crystal  space group  case  observed  functional  remark  result
ordered Na0.5Li0.5Cl  P4/mmm, tetragonal  (001) plane strained biaxially by -3%  -  DFT-PBE  -  mean high-frequency relative permittivity 2.707; static refractive index n(0) averaged over directions 1.645; linear birefringence (e-ray index minus o-ray index) 0.006
NaCl-type BaSe  -  -  electronic permittivity 4.97 (rock-salt), refractive index 2.268 (B1, at 589 nm)  DFT-PBEsol  -  mean high-frequency relative permittivity 5.577; static refractive index n(0) averaged over directions 2.361; linear birefringence (e-ray index minus o-ray index) 0.000
ScInO3  P3m1, trigonal  -  -  DFT (LDA)  -  mean high-frequency relative permittivity 5.223
InAl2N3  P3m1  -4.5% biaxial strain in the (0001) plane, other dimensions held  -  DFT-PBEsol  doubtful  mean high-frequency relative permittivity 5.607
Tl3AsSe3  R3m, rhombohedral  biaxially strained by +2% in the (10-10) plane, cell otherwise fixed  unstrained Tl3AsSe3 (R3m): refractive index 3.15 (single crystal, at 3390 nm, light polarisation listed as perpendicular, [100] acoustic wave)  DFT-PBE  doubtful  mean high-frequency relative permittivity 9.523; static refractive index n(0) averaged over directions 3.086
Li3Bi  P63/mmc  -  -  DFT-PBEsol  doubtful  mean high-frequency relative permittivity 9.928
zinc-blende GaN  F-43m, cubic  -  electronic permittivity 5.35 (zinc blende, single crystal, 300 K)  DFT-PBEsol  -  mean high-frequency relative permittivity 5.951
ordered Mg0.5Hg0.5F2  Cmmm, orthorhombic  (100) plane strained biaxially by -1.6%  -  DFT-PBE  -  mean high-frequency relative permittivity 2.628
BiBr3  P21/c  -  -  PBE+D3(BJ)  -  mean high-frequency relative permittivity 4.820
1T-SnSe2  P-3m1, trigonal  -  electronic permittivity 10.7 (in the basal plane), refractive index 2.88 (at 589 nm, least principal value)  PBE+D3(BJ)  doubtful  mean high-frequency relative permittivity 13.20; static refractive index n(0) averaged over directions 3.633
Mg3PAs  Pmm2, orthorhombic  (010) plane strained biaxially by -1.5%  -  DFT-PBEsol  doubtful  mean high-frequency relative permittivity 8.046
ordered Ge0.25Si0.75O2  C2/m, monoclinic  (100) plane strained biaxially by +1%  -  DFT-PBE  -  mean high-frequency relative permittivity 3.701; static refractive index n(0) averaged over directions 1.924
Tl3AsS3  R3m, rhombohedral  (11-20) plane strained biaxially by +1%  -  DFT-PBEsol  doubtful  mean high-frequency relative permittivity 11.07; static refractive index n(0) averaged over directions 3.328
Zr2BiNaO6  R3, rhombohedral  (10-10) plane strained biaxially by +2%  -  r2SCAN+D3(BJ)-ATM  -  mean high-frequency relative permittivity 4.684; static refractive index n(0) averaged over directions 2.164
ordered AlP0.5As0.5  P-4m2, tetragonal  shear strain of +5.4% between the [100] and [001] directions  -  DFT-PBE  doubtful  mean high-frequency relative permittivity 8.868; static refractive index n(0) averaged over directions 2.978
Ge2N2O  Cmc21, orthorhombic  -  Ge2N2O (phase not stated): refractive index 1.8 (film, GeO2 layer nitrided by long ammonia anneal)  DFT-PBE  -  mean high-frequency relative permittivity 4.145; static refractive index n(0) averaged over directions 2.036